| compound | space group | case | functional | result | experiment |
|---|---|---|---|---|---|
| Os$_{3}$Cr$_{3}$Sr$_{5}$O$_{17}$ | Cm, monoclinic | - | r²SCAN | density ρ 6.81 g/cm³; energy above the convex hull of competing phases 125 meV atom⁻¹; cohesive energy (E$_{coh}$) 5.51 eV atom⁻¹; density of states at the Fermi energy 0.15 per eV per atom | - |
| molybdenum mononitride (MoN) | Cmce, orthorhombic | spin polarization neglected | r²SCAN | average volume per atom 10.1 Å^3/atom | MoN (P63mc): volume = 10.01 Å³/atom (diffraction) |
| AuCuGd$_{2}$Ge$_{2}$ | Pmn2$_{1}$, orthorhombic | - | r²SCAN | average volume per atom 20.6 Å^3/atom | - |
| Ti3SnC | Pm-3m | - | r²SCAN | density ρ 6.02 g/cm³; cohesive energy (E$_{coh}$) 5.63 eV atom⁻¹; density of states at the Fermi energy 0.88 per eV per atom | - |